First-principles data

Within DFT-PBEsol, the (1 1 0) face of CuLiO [I4/mmm] (18.1 Å slab) is found to have a conduction band minimum below the vacuum level of 2.4 eV.
Within PET-OMAD-S+D3(BJ) (machine-learned potential), a sheet of HfO2 [P-3m1] (2 layers) is found to have a cleaving energy of 0.6 J m-2.
Within AM05, a neutral Nb-on-Ti antisite in TiNbSi4 [Amm2] (30-atom cell, from the pure elements) (remark: doubtful: it includes the strain energy of another functional's geometry) is found to have a ΔE<sub>f</sub> of 0.5 eV.
Within DFT-PBEsol, Os2CrFeSb6As2 [Cm] is found to have a cell volume per atom of 20 Å³/atom.
The (0001) surface of WRu3 [P63/mmc] (8.6 Å film) was studied in rVV10, where its WF equals 5.0 eV.
BiSbSeTe<sub>2</sub> [R3m] was studied in PBE+D3(BJ) (remark: without LO-TO splitting), where its highest optical phonon frequency at Γ equals 170 1/cm.
Within DFT-PBEsol, the (11-20) surface of CoAg [R-3m] (9.3 Å film) is found to have a WF of 4.3 eV.
Within DFT-PBEsol, the point defect Sr<sub>K</sub> (16-fold site) in ordered K<sub>0.75</sub>Li<sub>0.25</sub>Ge [Pnma] (1 of 12 replaced) is found to have an energy of substitution of 0.1 eV.
ZrTiSi2 [Pmn21] was studied in DFT (r2SCAN), where its N(E) within ~0.4 eV of E<sub>F</sub> equals 0.329 states/eV per atom.
Within optB88-vdW, the (1 0 0) face of CoRuSi<sub>2</sub> [P2<sub>1</sub>] (9.1 Å slab) is found to have a N(E) within ~0.2 eV of E<sub>F</sub> of 0.484 states/eV per atom and a largest on-site spin moment of 0.003 μB.
Within DFT-PBE, the point defect V<sub>O</sub><sup>×</sup> (next to 1 Ir and 2 Ti) in IrTiO<sub>4</sub> [Cmmm] (24-atom host supercell, chemical potentials taken from the elemental phases) is found to have a ΔE<sub>f</sub> of 3.5 eV.
Within DFT-PBEsol, the (10-10) face of TaVC<sub>2</sub> [R-3m] (3.5 Å slab) is found to have a N(E) within ~0.2 eV of E<sub>F</sub> of 0.593 states/eV per atom.
Within PBEsol+D3(BJ), an ultrathin sheet of ordered GaTe<sub>0.5</sub>Se<sub>0.5</sub> [R3m] (number of layers: 3) (remark: doubtful) is found to have a conduction band minimum below the vacuum level of 4.0 eV.
Within AM05, InYH<sub>6</sub>O<sub>6</sub> [P-6] (remark: doubtful) is found to have a harmonic average of the effective mass of holes over crystal directions of 1.131 mₑ.
The (10-10) face of hexagonal InN (9.2 Å slab) was studied in r2SCAN+D3(BJ)-ATM, where its E<sub>surf</sub> equals 1.6 J m-2.
Rh2O3(II)-type In<sub>2</sub>O<sub>3</sub> was studied in DFT (LDA) (remark: doubtful: it includes the strain energy of another functional's geometry), where its E<sub>f</sub> equals -1.9 eV atom⁻¹. Experimentally, In2O3 (Ia-3) has a formation enthalpy of -925.8 kJ/mol, or -1.919 eV/atom (298 K, Kubaschewski thermochemical tables).
Within DFT-PBE, ordered Ba<sub>0.5</sub>Sr<sub>0.5</sub>TiO<sub>3</sub> [I4mm] is found to have an average ε<sub>∞</sub> of 5.939 and a mean long-wavelength refractive index of 2.437. In experiments on Ba0.5Sr0.5TiO3 (alloy, Pm-3m), the electronic permittivity is 5.37 (298 K, square of refractive index, film deposited at 0% OMR, refractive index squared) and the refractive index is 2.37 (film, at 600 nm, 298 K).
Within DFT (LDA), Al substituting for Si (next to 4 Hf, 2 Si and 3 Ti) in HfTiSi2 [P21/m] (25% Al) is found to have a N(E) within ~0.4 eV of E<sub>F</sub> of 0.456 states/eV per atom.
The (11-20) face of HgAs<sub>2</sub>O<sub>6</sub> [P-31m] (9.9 Å slab) was studied in DFT-PBE, where its mean nearest-neighbour (NN) spacing equals 1.863 Å, its slab thickness d between the centres of the outermost atoms equals 10.19 Å and its minimum distance between any two atoms equals 1.752 Å.
An ultrathin sheet of 1T-SnS<sub>2</sub> (number of layers: 2) was studied in HSE06@PBE, where its calculated direct band gap equals 2.557 eV. As measured, bulk SnS2 (P-3m1) has a smallest direct gap of 2.88 eV (optical measurement).
Within DFT-PBE, the (0 1 0) face of NbTa<sub>2</sub>HfO<sub>8</sub> [Imm2] (7.0 Å slab) is found to have a WF of 4.3 eV.
rock-salt ScN [Fm-3m] was studied in DFT-PBE, where its K<sub>0</sub> equals 199 GPa. When it is measured, the bulk modulus is 221 GPa (powder, synchrotron XRD in a diamond anvil cell to 53.9 GPa).
PdPtSi<sub>2</sub> [Pmn2<sub>1</sub>] ((001) biaxial strain ε<sub>∥</sub> = +1.6%, ordered-cell indexing) was studied in DFT-PBE, where its N(E) within ~0.4 eV of E<sub>F</sub> equals 0.257 states/eV per atom.
Within DFT (LDA), the (010) surface of SiGe2N4 [P21/m] (6.0 Å film) (remark: doubtful: it includes the strain energy of another functional's geometry) is found to have an E<sub>surf</sub> of 2.5 J m-2.
Within DFT-PBE, the (0 1 0) face of Ta<sub>2</sub>O<sub>5</sub> [Pmmn] (13.0 Å slab) is found to have a conduction band minimum below the vacuum level of 4.3 eV. Experiment gives Ta2O5 (phase not stated) an electron affinity of 3.3 eV.
Within DFT-PBEsol, PdAs<sub>2</sub> [Pa-3] is found to have a N(E) within ~0.4 eV of E<sub>F</sub> of 0.252 states/eV per atom.
Within PBEsol+D3(BJ), a sheet of tetradymite-type Sb2SeTe2 [R-3m] (3 layers) is found to have a valence band maximum below the vacuum level of 4.7 eV.
MnVSi2 [P21] was studied in PET-OMat-S (machine-learned potential), where its E<sub>f</sub> equals -0.4 eV atom⁻¹.
Within PBE+D3(BJ), SnCuO<sub>2</sub> [P4mm] is found to have a cell volume per atom of 15 Å³/atom.
In5GaAs2P4 [P1] was studied in DFT (r2SCAN), where its cell volume per atom equals 26 Å³/atom.
Within DFT-PBEsol, the (11-20) face of ordered ZnS<sub>0.5</sub>Se<sub>0.5</sub> [R3m] (7.8 Å slab) is found to have an E<sub>surf</sub> of 0.4 J m-2.
Within PET-OMat-S (machine-learned potential), the (1 0 0) face of NiLaBN [P4/nmm] (3.8 Å slab) is found to have an E<sub>surf</sub> of 1.3 J m-2.